Computed values

In experiments on B6Ba (Pm-3m), the Young's modulus is 385 GPa (CaB6 type). At the RPBE level, B6Ba (Pm-3m) shows an aggregate shear modulus of 125 GPa, an isotropic modulus of elasticity E of 287 GPa, an isotropic Poisson's ratio of 0.151, an elastic constant C11 of 368 GPa, an elastic constant C12 of 22.3 GPa and an elastic constant C13 of 22.3 GPa. Experiment gives MgO5Ti2 (Cmcm) a Young's modulus of 250 GPa (298 K). At the LAK level, karrooite (MgO5Ti2) (Cmcm) shows an aggregate shear modulus of 79.7 GPa, an isotropic modulus of elasticity E of 208 GPa, an isotropic Poisson's ratio of 0.304, an elastic constant C11 of 328 GPa, an elastic constant C12 of 156 GPa and an elastic constant C13 of 113 GPa. Measurements on LiF (Fm-3m) find a shear modulus of 45 GPa, a Young's modulus of 110 GPa, a Poisson's ratio of 0.216 (rock salt, 295 K, adiabatic, Hill average from single-crystal constants, ultrasonic pulse), a C11 of 113.7 GPa (single crystal) and a C12 of 47.6 GPa (295 K). At the vdW-DF-cx level, LiF (Fm-3m) shows an aggregate shear modulus of 52.6 GPa, an isotropic modulus of elasticity E of 126 GPa, an isotropic Poisson's ratio of 0.194, an elastic constant C11 of 125 GPa, an elastic constant C12 of 39.8 GPa and an elastic constant C13 of 39.8 GPa. Measurements on F2Ni (P42/mnm) find a shear modulus of 45.9 GPa (rutile, 300 K, Hill average from single-crystal elastic constants, ultrasonic pulse), a Poisson's ratio of 0.331 (rutile, 300 K, Hill average from single-crystal elastic constants, ultrasonic pulse), a C11 of 145 GPa (300 K, ultrasonic pulse superposition), a C12 of 110.4 GPa (300 K, ultrasonic pulse superposition) and a C13 of 90.9 GPa (300 K, ultrasonic pulse superposition). At the vdW-DF3-opt2 level, rutile-type F2Ni shows an aggregate shear modulus of 36.5 GPa, an isotropic modulus of elasticity E of 99.4 GPa, an isotropic Poisson's ratio of 0.361, an elastic constant C11 of 134 GPa, an elastic constant C12 of 116 GPa and an elastic constant C13 of 92.7 GPa.